Computed values

rhombohedral perovskite CsGeBr3(11-20) surface, 12.0 Å thick film | DFT-PBE | average nearest-neighbor distance: 2.796 angstrom | extent of the slab's atomic coordinates along the surface normal: 11.26 angstrom | shortest interatomic contact: 2.520 angstrom
BaSi [Cmcm] | DFT-PBE | average volume per atom: 31.9 Å³/atom; vs experimental value: volume 30.97 Å³/atom (diffraction)
Sb2Te3 [R-3m, rhombohedral], 2D slab, 2-layer-thick film | DFT-HSE06 | calculated direct band gap: 0.611 eV
Ca2CuAl7 [P4mm, tetragonal], V(Ca)^0 (next to 16 Al), 40-atom host supercell, chemical potentials taken from the elemental phases | DFT-PBEsol | formation energy E_f: 2.76 eV
rock salt TiC [Fm-3m, cubic], V(Ti)^0, supercell of 32 atoms, under titanium-rich conditions | DFT-PBEsol | formation energy E_f: 9.08 eV
HfSnGe2O8 [C222], neutral Ge vacancy, 36-atom cell | DFT-PBE (remark: doubtful: the moment doesn't fit the electron count, so bands are partly filled on this k-mesh) | calculated largest eigenvalue gap in the neighborhood of the Fermi level: 1.908 eV | calculated energy gap between occupied and unoccupied states: 0.000 eV
Na2TaNbO6 [R3m, rhombohedral] | DFT-PBE (remark: doubtful) | harmonic average of the effective mass of holes over crystal directions: 1.647 m_0
Na2FeCoF6 [C2/m, monoclinic], V(F)^0 (next to 1 Co, 1 Fe and 2 Na), supercell size: 30 atoms | DFT (LDA) | displacement d_max of the most displaced host atom: 0.142 angstrom
MnCo7 [R-3m, rhombohedral] | DFT-PBEsol | a-axis lattice constant: 3.935 angstrom | length of lattice vector c: 19.30 angstrom
MgHgZn3S5(11-20) surface [R3m, rhombohedral], 3.9 Å thick film | PET-OMAD-S (machine-learned potential) | surface energy per unit area: 0.34 J/m^2
Bi5SbSeTe8, 2D slab | PBE+D3(BJ) | electron affinity χ: 4.45 eV
ScAlNb2O8 [C222] | MACE-MPA-0 (machine-learned potential) | vt (polycrystal): 3.331 km s⁻¹ | Debye temperature (elastic): 476.5 K
WMo3Se8 [P-6m2], neutral Mo-on-Se antisite (site 1 of 4), 36-atom cell | rev-vdW-DF2 | net spin magnetisation per cell: 2 μB | maximum local spin moment: 1.344 μB
NaLiTaNbO6 [R3, rhombohedral], Nb(Na)^0, 40-atom host supercell, chemical potentials taken from the elemental phases | DFT-PBE (remark: doubtful: it includes the strain energy of another functional's geometry) | formation energy E_f: 3.05 eV
TiTaRu2(110) surface [P4/mmm, tetragonal], 6.5 Å thick film | DFT-r2SCAN | surface energy per unit area: 2.48 J/m^2
TaGe2, (0001) film, about 9 Å thick, with V for the outermost Ta | DFT-PBEsol | average nearest-neighbor distance: 2.572 angstrom | thickness between the outermost atoms: 6.950 angstrom | distance from a substituted site to the nearest host atom in the film: 2.478 angstrom
CoCu3 [Pm-3m, cubic] | DFT-PBEsol | total magnetic moment per atom: 0.33 μB per atom
InAl3N2As2 [Pm, monoclinic] | DFT (LDA) | calculated bandgap energy: 0.00 eV
B1 LaTe | DFT-r2SCAN (remark: doubtful: it includes the strain energy of another functional's geometry) | E_f: -1.83 eV per atom; vs experimental value: formation enthalpy -279.2 kJ/mol (298 K, Knudsen effusion mass spectrometry)
GaAlAs2 [Cm], (010) surface, 8.0 Å film | MS2 | calculated bandgap energy: 1.27 eV
In6Se5S [Cm, monoclinic], 2D slab, number of layers: 1 | DFT (LDA) (remark: doubtful) | IP: 6.08 eV
fcc Pd, Pd(i)^0, supercell size: 27 atoms | DFT-PBEsol | displacement d_max of the most displaced host atom: 0.365 angstrom
Bi3SbS3Te3, neutral S vacancy (next to 5 Bi and 1 Sb) in a sheet, 20-atom cell | DFT-PBEsol (remark: doubtful) | electron affinity χ: 4.56 eV
YBiSSe2 [R3m, rhombohedral], 2D slab, number of layers: 1 | PET-OMat-S+D3(BJ) (machine-learned potential) | E_f: -1.16 eV per atom
Mo2SSe2Te [P21/m], sheet, 2 layers | DFT-PBE | harmonic average of the effective mass of holes over crystal directions: 1.677 m_0
MgCdSe2 [I-42d, tetragonal], Mg(Cd)^0, supercell size: 32 atoms | MS2 | calculated largest eigenvalue gap in the neighborhood of the Fermi level: 2.194 eV | calculated energy gap between occupied and unoccupied states: 2.194 eV
Pb2SSe [R-3m], (10-10) surface, 3.7 Å film | DFT-PBE | IP: 4.30 eV
In3NPAs [P3m1, trigonal], C(P), 1 out of 4 | DFT-PBEsol | a-axis lattice constant: 3.919 angstrom | length of lattice vector c: 9.847 angstrom | average distance from the impurity site to the 4 nearest atoms: 2.174 angstrom | change in average atomic volume: -4.029 %
Hg8S3Se3Te2 [P3m1, trigonal], V(Hg)^0 (site 8 of 8), 48-atom host supercell, chemical potentials taken from the elemental phases | DFT-PBEsol (remark: doubtful: it includes the strain energy of another functional's geometry) | formation energy E_f: 1.63 eV
GeSi2N4 [P21/m], (010) surface, 7.5 Å film | HSE06@PBE | calculated bandgap energy: 2.18 eV
MnBi2Se4 [P-1], neutral Bi-on-Mn antisite (site 1 of 2), 28-atom cell | DFT-r2SCAN (remark: not the ground state; doubtful: the moment doesn't fit the electron count, so bands are partly filled on this k-mesh) | net spin magnetisation per cell: 14.76 μB | maximum local spin moment: 4.281 μB
α-NaCoO2(11-20) surface, 5.8 Å thick film | DFT-PBEsol | calculated bandgap energy: 0.00 eV